DFT results

monoclinic Co3AlSi5 (C2/c) / r2SCAN / density: 4.94 g/cm³ / energy relative to competing phases: 32 meV/atom / cohesive energy of the solid: 4.95 eV atom⁻¹ / density of states at the Fermi level: 0.43 per eV per atom
hexagonal UCoSn (P-62m), (20-21)-oriented surface / r2SCAN / surface energy per unit area: 1.21 J/m2
AcGe2 (I41/amd) / r2SCAN / density: 7.86 g/cm³ / energy relative to competing phases: -16 meV/atom / cohesive energy of the solid: 4.47 eV atom⁻¹ / density of states at the Fermi level: 0.39 per eV per atom
ZnO (F-43m) / r2SCAN / incompressibility: 150 GPa; vs experiment: ZnO (P63mc): bulk modulus = 143 GPa
monoclinic InGaSnO5 (P2/m) / r2SCAN / cell volume per atom: 12.8 Å3/atom
tetragonal CrTaO5 (P4/n) / r2SCAN+U+rVV10 / net spin moment: 0.14 μ_B/atom
monoclinic BaPd2S4 (P21/m) / r2SCANh (remark: without LO-TO splitting) / highest Γ-point phonon frequency: 489 cm⁻¹
hexagonal HfZr3 (P-6m2) / r2SCAN / density: 8.10 g/cm³ / energy relative to competing phases: 33 meV/atom / cohesive energy of the solid: 5.86 eV atom⁻¹ / density of states at the Fermi level: 0.72 per eV per atom
β-InSe (P63/mmc) / r2SCAN+rVV10 / incompressibility: 28 GPa; vs experiment: InSe (R3m): bulk modulus = 34.6 GPa (the Reuss average, a lower bound, from the elastic constants)
Ba2YMoO6 (Fm-3m) / r2SCAN / 1/α at 30.4 nm (TDDFT): 16.0 nm / 1/α at 58.4 nm (TDDFT): 5.2 nm / R(30.4 nm) from TDDFT: 1.73 % / R(58.4 nm) from TDDFT: 14.8 %
monoclinic Li4CoTeO6 (C2), (001)-oriented surface / r2SCAN / surface energy per unit area: 0.89 J/m2
orthorhombic KLiSO4 (Pna21) / r2SCAN / cell volume per atom: 13.9 Å3/atom; vs experiment: KLiSO4 (P63): volume = 14.12 Å³/atom (diffraction)
tetragonal MnAl3 (I4/mmm) / r2SCAN, for the best-conducting or the mean polarisation (remark: above a zero of ε1 at 0.75 eV that is too damped to count) / Epl of the lowest plasmon mode (best-conducting or average polarization): 17.28 eV
triclinic MnTaO4 (P-1) / Boltzmann equation in r2SCAN (remark: without scattering by spins) / ratio of maximum to minimum directional lattice thermal conductivity at 300 K from the Boltzmann transport equation with the r2SCAN functional: 2.11 / worst-direction phonon thermal conductivity kph at 300 K (Boltzmann transport, r2SCAN): 5.13 W/(m·K) / orientationally averaged κ_lat at 300 K from r2SCAN: 8.18 W/(m·K)
orthorhombic Cs2AgNbTe4 (Fddd), (001)-oriented surface / r2SCAN+rVV10 / surface energy per unit area: 0.17 J/m2
monoclinic SrBiO3 (P21/c) / HSE06 / E_f: -1.79 eV atom⁻¹